Computed values

* rock-salt nickel oxide: r2SCAN+rVV10 computed Eg 2.36 eV [experimental value: optical gap = 3.8 eV (at an unstated temperature, by optical reflectance)]
* ZnGa2GeAs4(110) surface (space group I-42m): HSE06, as a correction to r2SCAN+rVV10 HSE06 ionisation potential (IP) 5.27 eV, EA (HSE06, most stable surface) 4.00 eV